First-principles data

* BaZn2O3 (space group Immm), gap: HSE06, wavelength: 589, thickness: 500: r2SCAN with independent particles and HSE06's gap, at long wavelengths independent-particle refractive index in the long-wavelength limit 2.00, long-wavelength birefringence in the independent-particle approximation 0.010
* NaLiTe(210) surface (space group Pnma): r2SCAN+rVV10 specific surface energy 0.48 J/m^2
* Tl2Cu2SnS4 (space group Ibam): HSE06 cell volume per atom 23.5 Å³ per atom; vs experimental value: volume = 22.58 Å³/atom (175 K, diffraction)
* Zr3SnO8 (space group P-43m): r2SCAN total magnetic moment per atom 0.00 μ_B/atom
* InS (space group P3m1): HSE06 calculated smallest direct band-gap energy Eg,dir 2.12 eV, calculated SOC-corrected band gap 0.97 eV; vs experimental value: InS (orthorhombic, Pnnm): band gap = 2.07 eV (4.2 K); InS (β, orthorhombic): smallest direct gap = 2.58 eV
* Ag2HgGeTe3Se (space group Cm): r2SCAN+rVV10 density 6.60 g/cm3, formation energy with respect to competing phases 27 meV atom⁻¹, cohesive energy 2.79 eV per atom
* Y6As5S (space group C2/m): isotropic Eliashberg theory in r2SCAN superconducting critical temperature Tc from the isotropic Eliashberg equations 0.0 K
* Pr2NCl(10-10) surface (space group P6_3/mmc): r2SCAN+rVV10 WF 2.71 eV
* CaGeTe2 (space group R-3m), temperature: 300, bands: hse06, carriers: electrons, doping: 19: AMSET without the carriers' screening of phonons (r2SCAN's bands fitted to HSE06's, with spin-orbit coupling) electron mobility at 300 K (AMSET) 81 cm²/Vs, AMSET-calculated n-type mobility at 300 K along the axis with the second-highest mobility 115 cm²/Vs, relative contribution of polar optical phonons to electron scattering in the pure crystal at 300 K 97 %, inverse electron lifetime due to polar phonons in the impurity-free crystal at 300 K 71.6 per ps, AMSET-calculated mobility at 300 K for an electron concentration of 10¹⁹ cm⁻³ 61 cm²/Vs, AMSET n-type conductivity at 300 K for n = 10¹⁹ cm⁻³ 97 S/cm
* Ag2CdSnTe2Se2 (space group P1): r2SCAN+rVV10 total magnetic moment per atom 0.00 μ_B/atom
* AsI7 (space group P-42_1m): a fit to the RPA's screening (on r2SCAN's bands) reciprocal screening length 1.02 Å⁻¹
* IrP3O9 (space group P-1): r2SCAN+rVV10 total magnetic moment per atom 0.00 μ_B/atom
* BaSiN2 (space group Cmce), temperature: 300, mass of: Ba, mass: 28.0: Boltzmann equation in r2SCAN, with Ba's mass set to 28 directionally averaged κL at 300 K from the r2SCAN phonon BTE with one element's mass altered 10.18 W m-1 K-1, r2SCAN Boltzmann-transport lattice thermal conductivity κl along the best-conducting direction at 300 K after mass substitution on one element 13.28 W m-1 K-1, minimum over directions of the lattice thermal conductivity κl at 300 K from r2SCAN Boltzmann transport with mass substitution on one element 5.74 W m-1 K-1, lattice thermal conductivity anisotropy κ_max/κ_min at 300 K with one element's mass changed (BTE, r2SCAN) 2.31, direction-averaged κL at 300 K without isotope scattering (r2SCAN phonon BTE, modified atomic mass for one element) 10.23 W m-1 K-1, average frequency-normalised phonon broadening at 300 K from Boltzmann transport in r2SCAN with a modified mass for one element 1.07 %
* Ca3Se2S (space group Cc): r2SCAN+rVV10 r2SCAN-BTE phonon thermal conductivity at 300 K, maximised over all directions 3.12 W m-1 K-1
* LiNdSb2(112) surface (space group P4/nmm): r2SCAN specific surface energy 0.75 J/m^2
* CdZn4Se5 (space group I-4), temperature: 300: r2SCAN+rVV10 r2SCAN-BTE phonon thermal conductivity at 300 K, maximised over all directions 8.45 W m-1 K-1, directionally averaged lattice thermal conductivity κl at 300 K for a monoisotopic composition (Peierls–Boltzmann equation, r2SCAN) 8.55 W m-1 K-1, proportion of heat-carrying phonon scattering due to four-phonon interactions in an r2SCAN BTE calculation at 300 K 14.4 %, cutoff MFP giving half of the total lattice thermal conductivity at 300 K by the BTE with the r2SCAN meta-GGA 202.9 nm, a-axis lattice thermal conductivity at 300 K (r2SCAN, phonon BTE) 8.45 W m-1 K-1, lattice contribution to the thermal conductivity along b at 300 K (Boltzmann transport, r2SCAN meta-GGA) 8.45 W m-1 K-1
* Nb3Ge2 (space group P4/mbm): r2SCAN+rVV10 density 8.48 g/cm3, formation energy with respect to competing phases 42 meV atom⁻¹, cohesive energy 6.21 eV per atom, density of states at the Fermi energy 0.61 per eV per atom
* Sc3SiN2(10-10) surface (space group P6_3/mmc): r2SCAN specific surface energy 1.38 J/m^2
* Cu2HgGeTeS3(110) surface (space group Cm): r2SCAN specific surface energy 0.34 J/m^2
* ordered MgSe0.75S0.25 (space group R3m): r2SCAN a-axis lattice thermal conductivity at 300 K (r2SCAN, phonon BTE) 18.98 W m-1 K-1, lattice contribution to the thermal conductivity along b at 300 K (Boltzmann transport, r2SCAN meta-GGA) 18.98 W m-1 K-1, lattice contribution to the c-axis thermal conductivity at 300 K from Boltzmann transport theory at the r2SCAN level 12.90 W m-1 K-1, cutoff MFP giving half of the total lattice thermal conductivity at 300 K by the BTE with the r2SCAN meta-GGA 76.6 nm, directionally averaged lattice thermal conductivity κl at 300 K for a monoisotopic composition (Peierls–Boltzmann equation, r2SCAN) 18.22 W m-1 K-1, proportion of heat-carrying phonon scattering due to four-phonon interactions in an r2SCAN BTE calculation at 300 K 13.7 %
* Zr3TiO8 (space group Fmm2): HSE06 formation energy -3.47 eV per atom
* CuIrO4 (space group Cmmm): r2SCAN shear modulus G 82 GPa, elastic modulus 217 GPa
* La3AgSnSe7 (space group P6_3): r2SCAN+rVV10 formation energy -1.64 eV per atom
* Cu2CdSnTe3S (space group Cm), temperature: 300, mass of: S, mass: 127.6: Boltzmann equation in r2SCAN+rVV10, with S's mass set to 127.6 directionally averaged κL at 300 K from the r2SCAN phonon BTE with one element's mass altered 3.98 W m-1 K-1, r2SCAN Boltzmann-transport lattice thermal conductivity κl along the best-conducting direction at 300 K after mass substitution on one element 4.43 W m-1 K-1, minimum over directions of the lattice thermal conductivity κl at 300 K from r2SCAN Boltzmann transport with mass substitution on one element 3.34 W m-1 K-1, lattice thermal conductivity anisotropy κ_max/κ_min at 300 K with one element's mass changed (BTE, r2SCAN) 1.33, direction-averaged κL at 300 K without isotope scattering (r2SCAN phonon BTE, modified atomic mass for one element) 4.02 W m-1 K-1, average frequency-normalised phonon broadening at 300 K from Boltzmann transport in r2SCAN with a modified mass for one element 2.34 %